SrV2O6 in C2/m, +2.4% biaxial strain in the (010) plane, other dimensions held
functional: r²SCAN0
theoretical band gap: 5.24 eV

MgSnTe2 in R-3m, at 0.5 GPa
functional: PBEsol
lowest optical phonon at the zone centre (negative if imaginary): 50.47 cm⁻¹

Nb2Ru2CN2 in Imm2
functional: HSE03
volume: 11.1 Å³ per atom

Be2HgZnSe4 in Cm, monoclinic, under +3.6% shear between [100] and [010]
functional: r2SCAN
energy relative to the unstrained cell: 2.241 meV/atom
shear stress: 0.933 GPa

MoSiGe in P3212, trigonal, ε_biax = +1.5% in the (0001) plane
functional: HSE06
volume: 14.3 Å³ per atom

Sc2S2Te in Immm, orthorhombic
functional: TASK
mean electron mass: 0.84 electron masses

LuSeO3F in P21/m
functional: HSE06+BSE
remark: doubtful
binding energy of the lowest direct exciton: 1.410 eV
energy of the lowest bright exciton: 4.249 eV
refractive index at 589 nm with excitons: 1.822

Al5Sn in Cmmm, orthorhombic, lattice parameters set to Al5Ge values
functional: AM05
theoretical band gap: 0.00 eV

In6N4PAs in P3m1, trigonal
functional: PBEsol
elastic constant C44: 29.07 GPa
Poisson's ratio (Hill average): 0.329
Vickers hardness (empirical estimate): 5.570 GPa
longitudinal speed of sound in a polycrystal: 4.792 km/s
transverse speed of sound in a polycrystal: 2.420 km/s
elastic Debye temperature: 304.4 K

RuCuAl6 in Fm-3m, cubic
functional: SCAN
remark: doubtful
density of states within about 0.2 eV of the Fermi level: 0.368 states/eV per atom

AgCr4NiSe8 in F-43m, cubic
functional: OFR2
remark: doubtful: it includes the strain energy of another functional's geometry
energy of formation: -0.54 eV per atom

Ca2IrB in R3m, rhombohedral
functional: mBEEF
theoretical band gap: 0.00 eV

TaTi3C2 in P-3m1, trigonal
functional: MACE-MPA-0 (machine-learned potential)
elastic Debye temperature: 409.5 K

AgBiOTe in P4/nmm, +1.5% shear strain between [001] and [110]
functional: r2SCAN
remark: doubtful: the cell may not be fully relaxed
shear stress: 0.367 GPa

anticotunnite Li2O, ε_biax = -2.4% in the (001) plane
functional: HSE06
theoretical smallest direct gap: 7.825 eV

BaIrO2 in Cmcm, orthorhombic
functional: r²SCAN+D3(BJ)
energy of formation: -1.77 eV per atom

RhPt2Cd in C2/m
functional: MACE-MPA-0 (machine-learned potential)
volume: 15.9 Å³ per atom

bismuthinite (Bi2S3), ε_biax = +1.5% in the (100) plane
functional: r²SCAN+D3(BJ)
energy relative to the unstrained cell: 3.038 meV/atom
mean in-plane stress, positive in tension: 1.269 GPa

Zr2Ga in P63/mmc, hexagonal
functional: GAM
remark: without LO-TO splitting
top optical phonon: 234 cm⁻¹

GeSi3 in P-4m2
functional: GFN1-xTB (tight binding)
volume: 22.5 Å³ per atom

cubic Rb2SiF6 in Fm-3m
functional: PBEsol
remark: without LO-TO splitting
top optical phonon: 718 cm⁻¹
experiment: highest zone-centre phonon = 732 cm⁻¹ (powder, infrared absorption in Nujol mull)

Ti2AgH2 in I4/mmm, tetragonal, lattice parameters set to Ti2FeH2 values
functional: LDA
density of states within about 0.2 eV of the Fermi level: 0.977 states/eV per atom

orthorhombic MgSiN2 in Pna21, orthorhombic
functional: AM05
theoretical smallest direct gap: 4.600 eV
experiment: MgSiN2 (Pna21): smallest direct gap = 6.35 eV (film, optical transmittance)

YVSe4 in I41/a
functional: r2SCAN
mean electron mass: 1.40 electron masses